First-principles data

MoW (space group Cmme, orthorhombic) (biaxial ε∥ = +0.75%, (001) plane) was studied in GGA-PBEsol, where its unit-cell parameter a equals 3.161 Å, its unit cell dimension b equals 4.476 Å, its unit cell dimension c equals 8.829 Å, its volumetric mass density equals 14.88 g/cc, its avg. NN distance rNN equals 2.708 Å and its minimum first-shell coordination distance d_min of W equals 2.714 Å.
Ga3InO6 (space group R3, rhombohedral) was studied in DFT-LDA, where its unit-cell parameter a equals 5.090 Å, its unit cell dimension c equals 13.56 Å, its volumetric mass density equals 6.877 g/cc, its avg. NN distance rNN equals 1.940 Å, its minimum first-shell coordination distance d_min of In equals 2.072 Å and its longest In bond length in the first coordination shell equals 2.248 Å.
Within GGA-PBEsol, CdZnS2 (space group Pm) (+1.5% biaxial strain in the (001) plane) is found to have a unit-cell parameter a of 6.962 Å, a unit cell dimension b of 3.999 Å, a unit cell dimension c of 13.03 Å, a volumetric mass density of 4.500 g/cc, an avg. NN distance rNN of 2.390 Å and a minimum first-shell coordination distance d_min of Cd of 2.480 Å.
NaLiSb2F12 (space group R-3m) (+0.8% biaxial strain in the (10-10) plane) was studied in GGA-PBE, where its unit-cell parameter a equals 5.728 Å, its unit cell dimension c equals 29.20 Å, its volumetric mass density equals 2.987 g/cc, its avg. NN distance rNN equals 1.951 Å, its minimum first-shell coordination distance d_min of Na equals 2.302 Å and its longest Na bond length in the first coordination shell equals 2.309 Å.
Within PBE+U, CoLa2SrO5 (space group I4/mcm, tetragonal) is found to have a unit-cell parameter a of 6.852 Å and a unit cell dimension c of 11.59 Å.
orthorhombic FeSe (space group Cmme, orthorhombic) (biaxial ε∥ = -1.5%, (001) plane) was studied in rVV10, where its unit-cell parameter a equals 5.139 Å, its unit cell dimension b equals 5.211 Å, its unit cell dimension c equals 5.693 Å, its volumetric mass density equals 5.873 g/cc, its avg. NN distance rNN equals 2.371 Å and its minimum first-shell coordination distance d_min of Fe equals 2.371 Å. In experiments on FeSe (Cmme), a = 5.309, b = 5.331, c = 5.487 Å (50 K, neutron powder diffraction, on the paper's own axes). In experiments on unstrained FeSe (P4/nmm), the density is 6.7 g/cm³ (300 K).
CuLuPI (space group P3m1, trigonal) was studied in GGA-PBEsol, where its unit-cell parameter a equals 4.140 Å, its unit cell dimension c equals 6.743 Å, its volumetric mass density equals 6.578 g/cc and its avg. NN distance rNN equals 2.412 Å.
Within GGA-PBEsol, SnZn2GeO6 (space group R3, rhombohedral) (-1.5% strain applied along the [0001] axis) is found to have a unit-cell parameter a of 5.180 Å, a unit cell dimension c of 13.38 Å, a volumetric mass density of 6.699 g/cc, an avg. NN distance rNN of 1.940 Å, a minimum first-shell coordination distance d_min of Ge of 1.890 Å and a longest Ge bond length in the first coordination shell of 1.944 Å.
Within rev-vdW-DF2, W3MoSe8 (space group Pmm2) (-1.5% biaxial strain in the (010) plane) is found to have a unit-cell parameter a of 3.253 Å, a unit cell dimension b of 13.17 Å, a unit cell dimension c of 5.635 Å, a volumetric mass density of 8.801 g/cc, an avg. NN distance rNN of 2.535 Å and a minimum first-shell coordination distance d_min of Se of 2.531 Å.
CuMnO2 (space group P-1) (+3% biaxial strain in the (001) plane) was studied in GGA-PBEsol, where its unit-cell parameter a equals 2.931 Å, its unit cell dimension b equals 3.177 Å, its unit cell dimension c equals 5.780 Å, its volumetric mass density equals 5.363 g/cc, its avg. NN distance rNN equals 1.844 Å and its minimum first-shell coordination distance d_min of Mn equals 1.922 Å. Measurements on CuMnO2 (triclinic distorted delafossite, C-1 setting, P-1) find a = 5.575, b = 2.88, c = 5.893 Å (2 K, neutron powder diffraction, on the paper's own axes). Measurements on unstrained CuMnO2 (crednerite, C2/m) find a density of 5.34 g/cm³.
Within DFT-LDA, infinite-layer CuCaO2 (biaxial ε∥ = +3.6%, (001) plane) is found to have a unit-cell parameter a of 3.922 Å, a unit cell dimension c of 3.059 Å, a volumetric mass density of 4.787 g/cc, an avg. NN distance rNN of 2.092 Å, a minimum first-shell coordination distance d_min of Ca of 2.487 Å and a longest Ca bond length in the first coordination shell of 2.487 Å. Experimentally, unstrained CuCaO2 (P4/mmm) has a = 3.853, c = 3.177 Å (powder).
A 2D sheet of ZrHf2S6 was studied in GGA-PBEsol, where its unit-cell parameter a equals 3.611 Å, its unit cell dimension b equals 18.75 Å, its avg. NN distance rNN equals 2.533 Å, its vertical distance between the top and bottom atoms equals 2.902 Å, its minimum first-shell coordination distance d_min of Hf equals 2.530 Å and its longest Hf bond length in the first coordination shell equals 2.536 Å.
NbNiS4 (space group P-6m2, hexagonal) (biaxial ε∥ = -1.2%, (0001) plane) was studied in PBE+D3(BJ), where its unit-cell parameter a equals 3.328 Å, its unit cell dimension c equals 10.80 Å, its volumetric mass density equals 4.487 g/cc, its avg. NN distance rNN equals 2.349 Å, its minimum first-shell coordination distance d_min of Ni equals 2.228 Å and its longest Ni bond length in the first coordination shell equals 2.228 Å.
Within PBE+D3(BJ), InGa3Te4 (space group P3m1) (-1% biaxial strain in the (0001) plane) is found to have a unit-cell parameter a of 4.083 Å, a unit cell dimension c of 17.00 Å, a volumetric mass density of 5.645 g/cc, an avg. NN distance rNN of 2.620 Å, a minimum first-shell coordination distance d_min of Ga of 2.448 Å and a longest Ga bond length in the first coordination shell of 2.686 Å.
Au2Cu2In3Sn (space group Pmm2) (-2% biaxial strain in the (010) plane) was studied in r2SCAN meta-GGA, where its unit-cell parameter a equals 3.636 Å, its unit cell dimension b equals 4.297 Å, its unit cell dimension c equals 9.937 Å, its volumetric mass density equals 10.53 g/cc, its avg. NN distance rNN equals 2.681 Å and its minimum first-shell coordination distance d_min of Cu equals 2.645 Å.
Cr4MnFeB4 (space group P4/m) (+1.5% uniaxial strain along [001]) was studied in GGA-PBEsol, where its unit-cell parameter a equals 5.426 Å, its unit cell dimension c equals 2.922 Å, its volumetric mass density equals 6.988 g/cc, its avg. NN distance rNN equals 2.021 Å, its minimum first-shell coordination distance d_min of B equals 1.800 Å and its longest B bond length in the first coordination shell equals 1.800 Å.
Within GGA-PBEsol, CrTiN2 (space group P4/mmm, tetragonal) (biaxial ε∥ = -2.4%, (110) plane) is found to have a unit-cell parameter a of 2.920 Å, a unit cell dimension c of 4.034 Å, a volumetric mass density of 6.176 g/cc, an avg. NN distance rNN of 2.017 Å, a minimum first-shell coordination distance d_min of N of 2.017 Å and a longest N bond length in the first coordination shell of 2.100 Å.
Within r2SCAN+rVV10, Zn3GeO4 (space group R3m, rhombohedral) (biaxial ε∥ = +1%, (0001) plane) is found to have a unit-cell parameter a of 3.323 Å, a unit cell dimension c of 30.62 Å, a volumetric mass density of 5.660 g/cc, an avg. NN distance rNN of 1.970 Å, a minimum first-shell coordination distance d_min of Ge of 1.947 Å and a longest Ge bond length in the first coordination shell of 1.992 Å.
Within GGA-PBE, Cu2FeGeS4 (space group Fmm2) is found to have a unit-cell parameter a of 7.526 Å, a unit cell dimension b of 7.527 Å, a unit cell dimension c of 10.59 Å, a volumetric mass density of 4.248 g/cc, an avg. NN distance rNN of 2.298 Å and a minimum first-shell coordination distance d_min of Fe of 2.297 Å. Measurements on Cu2FeGeS4 (tetragonal, I-42m) find a density of 4.25 g/cm³ (experimental density).
Within GGA-PBEsol, Ti2NbHfSi4 (space group Pmmm, orthorhombic) (biaxial ε∥ = +1%, (001) plane) is found to have a unit-cell parameter a of 3.654 Å, a unit cell dimension b of 4.488 Å, a unit cell dimension c of 7.492 Å, a volumetric mass density of 6.480 g/cc, an avg. NN distance rNN of 2.590 Å and a minimum first-shell coordination distance d_min of Si of 2.555 Å.
c-TiS2 was studied in GGA-PBE, where its unit-cell parameter a equals 9.817 Å, its volumetric mass density equals 3.145 g/cc, its avg. NN distance rNN equals 2.433 Å, its minimum first-shell coordination distance d_min of Ti equals 2.433 Å and its longest Ti bond length in the first coordination shell equals 2.433 Å. When TiS2 (P-3m1) is measured, the density is 3.22 g/cm³ (approximate).
Within GGA-PBE, GaInN2 (space group Pmn21, orthorhombic) is found to have a unit-cell parameter a of 3.387 Å, a unit cell dimension b of 5.946 Å, a unit cell dimension c of 5.480 Å, a volumetric mass density of 6.398 g/cc, an avg. NN distance rNN of 2.014 Å and a minimum first-shell coordination distance d_min of Ga of 1.949 Å.
Li2EuGaF7 (space group Imma) was studied in PBE+U, where its unit-cell parameter a equals 7.550 Å, its unit cell dimension b equals 10.68 Å and its unit cell dimension c equals 6.941 Å.
Within GGA-PBEsol, Li2HCl (space group R-3m, rhombohedral) (+3% strain applied along the [1-100] axis) is found to have a unit-cell parameter a of 3.393 Å, a unit cell dimension c of 15.90 Å, a volumetric mass density of 1.617 g/cc, an avg. NN distance rNN of 2.262 Å, a minimum first-shell coordination distance d_min of H of 2.203 Å and a longest H bond length in the first coordination shell of 2.372 Å.
Within GGA-PBEsol, Sn3Cd3Ba2Li2 (space group Cm, monoclinic) (biaxial ε∥ = -1.5%, (100) plane) (remark: doubtful: the k-mesh, or the interpolation on it, may be too coarse) is found to have a unit-cell parameter a of 13.01 Å, a unit cell dimension b of 4.691 Å, a unit cell dimension c of 9.324 Å, a volumetric mass density of 6.150 g/cc, an avg. NN distance rNN of 2.900 Å and a minimum first-shell coordination distance d_min of Sn of 2.691 Å.
Within GGA-PBE, Pb8S2Se3Te3 (space group Pmm2, orthorhombic) is found to have a unit-cell parameter a of 4.451 Å, a unit cell dimension b of 8.902 Å, a unit cell dimension c of 12.92 Å, a volumetric mass density of 7.594 g/cc, an avg. NN distance rNN of 2.979 Å and a minimum first-shell coordination distance d_min of Te of 3.098 Å.
ReTiSe4 (space group P-6m2, hexagonal) (at 1.5 GPa) was studied in rev-vdW-DF2, where its unit-cell parameter a equals 3.401 Å, its unit cell dimension c equals 12.19 Å, its volumetric mass density equals 7.479 g/cc and its avg. NN distance rNN equals 2.538 Å.
AlBNP (space group P-6m2, hexagonal) (+3% strain applied along the [11-20] axis) was studied in PBE+D3(BJ), where its unit-cell parameter a equals 3.156 Å, its unit cell dimension c equals 6.511 Å, its volumetric mass density equals 2.400 g/cc, its avg. NN distance rNN equals 1.828 Å, its minimum first-shell coordination distance d_min of B equals 1.824 Å and its longest B bond length in the first coordination shell equals 1.850 Å.
Within GGA-PBEsol, Cu2PbPAs (space group P4mm) is found to have a unit-cell parameter a of 3.714 Å, a unit cell dimension c of 7.348 Å, a volumetric mass density of 7.212 g/cc and an avg. NN distance rNN of 2.496 Å.
Within GGA-PBE, SiGe (space group R-3m, rhombohedral) (biaxial ε∥ = +2%, (10-10) plane) is found to have a unit-cell parameter a of 3.961 Å, a unit cell dimension c of 19.84 Å, a volumetric mass density of 3.671 g/cc, an avg. NN distance rNN of 2.437 Å, a minimum first-shell coordination distance d_min of Ge of 2.462 Å and a longest Ge bond length in the first coordination shell of 2.480 Å.
Within GGA-PBEsol, Mg4CuGaO6 (space group P2/m) (at 4 GPa) is found to have a unit-cell parameter a of 5.180 Å, a unit cell dimension b of 2.998 Å, a unit cell dimension c of 7.228 Å, a volumetric mass density of 4.840 g/cc, an avg. NN distance rNN of 2.003 Å and a minimum first-shell coordination distance d_min of Ga of 1.902 Å.
Sc4YN5 (space group R-3m, rhombohedral) (biaxial ε∥ = -1.5%, (0001) plane) was studied in GGA-PBEsol, where its unit-cell parameter a equals 3.171 Å, its unit cell dimension c equals 39.70 Å, its volumetric mass density equals 4.882 g/cc, its avg. NN distance rNN equals 2.249 Å, its minimum first-shell coordination distance d_min of N equals 2.239 Å and its longest N bond length in the first coordination shell equals 2.341 Å.